According to RPA, cubic Laves phase LaAl2 (on the r2SCAN structure) has a bulk modulus of 74 GPa. Experimentally, LaAl2 (Fd-3m) has a bulk modulus of 69 GPa.
According to HSE06+D3, scheelite LiGdF4 has a bulk modulus of 87 GPa. As measured, LiGdF4 (I41/a) has a bulk modulus of 76 GPa (Birch-Murnaghan fit).
According to MS2, pyrochlore Yb2Ti2O7 has a bulk modulus of 198 GPa. Experiment gives it a bulk modulus of 219 GPa (high-pressure X-ray diffraction).
According to r²SCANh, CuAs2O4 (P42/mbc) has a bulk modulus of 36 GPa.
According to revPBE+D3, bcc Fe (Im-3m) has a bulk modulus of 212 GPa. As measured, it has a bulk modulus of 160 GPa (approximate value).
At the AM05 level, C54 TiSi2 (Fddd) shows a bulk modulus of 158 GPa. In experiments on TiSi2 (Fddd), the bulk modulus is 148.9 GPa (single crystal, Hill average of Nakamura's measured elastic constants).
At the r²SCAN0, Reuss's bound, as under hydrostatic pressure level, paraguanajuatite (Bi2Se3) shows a bulk modulus of 21 GPa. Experiment gives it a bulk modulus of 32.9 GPa (powder, equation-of-state fit).
According to B3LYP, rock-salt SrTe has a bulk modulus of 32 GPa. As measured, it has a bulk modulus of 40 GPa (powder, high-pressure X-ray diffraction).
At the r²SCAN+rVV10 level, hauerite (MnS2) shows a bulk modulus of 68 GPa. Measurements on it find a bulk modulus of 76 GPa (hauerite, static compression).
According to vdW-DF3-opt2, YAlO3 perovskite has a bulk modulus of 201 GPa. Experiment gives it a bulk modulus of 192 GPa.
At the vdW-DF-cx level, Lu (P63/mmc) shows a bulk modulus of 50 GPa. When it is measured, the bulk modulus is 47.6 GPa (CRC handbook value).
At the vdW-DF2 level, chalcopyrite CuGaSe2 (I-42d, #122) shows a bulk modulus of 46 GPa. Experimentally, it has a bulk modulus of 71 GPa (chalcopyrite).
According to r²SCAN+rVV10, Reuss's bound, as under hydrostatic pressure, Ca2CuO3 (Immm) has a bulk modulus of 124 GPa.
At the r²SCAN+D4 level, Ba4Ru3O10 (Cmce, #64) shows a bulk modulus of 111 GPa. When Ba4Ru3O10 (Cmce) is measured, the bulk modulus is 113.3 GPa (X-ray diffraction to 5.4 GPa).
According to RPA, CaGeO3 perovskite (Pnma) (on the r2SCAN structure) has a bulk modulus of 210 GPa. In experiments on it, the bulk modulus is 198 GPa (perovskite).
At the PET-OMat, Reuss's bound at 300 K, on a structure that the potential relaxed and DFT didn't level, diamond-cubic Ge shows a bulk modulus of 53 GPa. As measured, it has a bulk modulus of 77 GPa (diamond cubic).
At the r²SCAN0 level, HoPO4 (I4_1/amd, #141) shows a bulk modulus of 166 GPa. Experimentally, HoPO4 (I41/amd) has a bulk modulus of 152 GPa (zircon, single crystal, 300 K, high-pressure single-crystal XRD).
According to BLYP, B2 CuZn has a bulk modulus of 92 GPa. Measurements on it find a bulk modulus of 116.1 GPa (298 K, adiabatic, from single-crystal elastic constants, ultrasonic).
At the r²SCAN+D4 level, rock-salt TiC (Fm-3m) shows a bulk modulus of 267 GPa. When it is measured, the bulk modulus is 242 GPa (NaCl structure, from elastic constants).
According to DFT (PBE), distorted-rutile NbO2 (I4_1/a, #88) has a bulk modulus of 212 GPa. Measurements on it find a bulk modulus of 235 GPa.
According to revPBE+D3, cubic EuF2 has a bulk modulus of 62 GPa. Measurements on EuF2 (Fm-3m) find a bulk modulus of 64.4 GPa (fluorite, single crystal, 300 K, adiabatic, from single-crystal constants, ultrasonic pulse).
According to HSE06+D3, ulexite (NaCaB5O6(OH)6·5H2O) has a bulk modulus of 41 GPa.
At the r²SCAN+rVV10, Reuss's bound at 300 K level, cubic InP (F-43m, #216) shows a bulk modulus of 69 GPa. In experiments on InP (F-43m), the bulk modulus is 72.5 GPa.
According to RPBE, Eu (Im-3m, #229) has a bulk modulus of 12 GPa. In experiments on Eu (bcc, Im-3m), the bulk modulus is 8.3 GPa (300 K).
At the AM05 level, rock-salt MgS shows a bulk modulus of 76 GPa. Measurements on MgS (Fm-3m) find a bulk modulus of 78.9 GPa (powder, high-pressure equation of state).
According to rVV10, brucite (Mg(OH)2) has a bulk modulus of 55 GPa. Experimentally, it has a bulk modulus of 36.7 GPa (brucite (CdI2-type, trigonal), single crystal, 300 K, Brillouin spectroscopy).
According to RPBE, rock-salt EuS has a bulk modulus of 45 GPa. When it is measured, the bulk modulus is 60 GPa.
At the PBE, Reuss's bound, as under hydrostatic pressure level, CuCrO2 (R-3m) shows a bulk modulus of 133 GPa. Measurements on it find a bulk modulus of 156 GPa (3-layer polytype, powder, synchrotron XRD in diamond anvil cell).
At the vdW-DF3-opt2 level, beta-GaS shows a bulk modulus of 35 GPa. Measurements on it find a bulk modulus of 37 GPa.
According to DFT (PBE), scheelite-type BaWO4 (I4_1/a, #88) has a bulk modulus of 55 GPa. As measured, it has a bulk modulus of 52 GPa (scheelite, 300 K, powder x-ray diffraction under pressure).
According to DFT (PBE), CaCu5-type LaNi5 has a bulk modulus of 136 GPa. In the lab, LaNi5 (P6/mmm) shows a bulk modulus of 126.8 GPa (single crystal).
At the RPA level, antifluorite Mg2Pb (on the r2SCAN structure) shows a bulk modulus of 44 GPa. In experiments on it, the bulk modulus is 38.6 GPa (Voigt average from measured stiffnesses).